Computed values

We ran DFT (PBEsol) on tetragonal lithium orthovanadate (space group No. 121) and found that its atomic volume is 10.5 Å³/atom. When Li3VO4 (Pmn21) is measured, the volume is 10.65 Å³/atom (diffraction).
We ran DD-RSH-CAM on AlInO2Cl2 (space group Pmm2) and found that its calculated min. direct gap is 6.860 eV.
We ran DFT (PBEsol) on monoclinic Be4Si3CN8 (space group No. 5) (-3.6% axial strain in the [001] direction) (remark: without LO-TO splitting) and found that its highest phonon wavenumber at q = 0 (without LO–TO splitting) is 1058 1/cm.
When KLiIn2Se4 (space group I-4) is calculated with PET-OMat-S (machine-learned potential) (remark: doubtful: it relaxed to a cell whose proportions differ from the given one's by over 8%), the ΔH_f is -0.83 eV atom⁻¹.
When Ti2TaV3C4 (space group C2) is calculated with DFT (PBEsol) (remark: doubtful: it relaxed to a cell whose proportions differ from the given one's by over 8%), the incompressibility is 216 GPa.
We ran HSE06 hybrid DFT on triclinic ZnGa2STeSe2 (space group No. 1) and found that its calculated band-gap energy is 2.32 eV.
When Ga2Al3N5 (space group I4/mmm) (at 4 GPa) is calculated with DFT (PBEsol) (remark: without LO-TO splitting), the highest phonon wavenumber at q = 0 (without LO–TO splitting) is 777 1/cm.
When PdCu3 (space group P63/mmc) is calculated with r2SCAN meta-GGA, the density of states within about 0.2 eV of the Fermi energy is 0.317 states/eV per atom and the ΔE relative to I4/mmm is -0.34 meV atom⁻¹.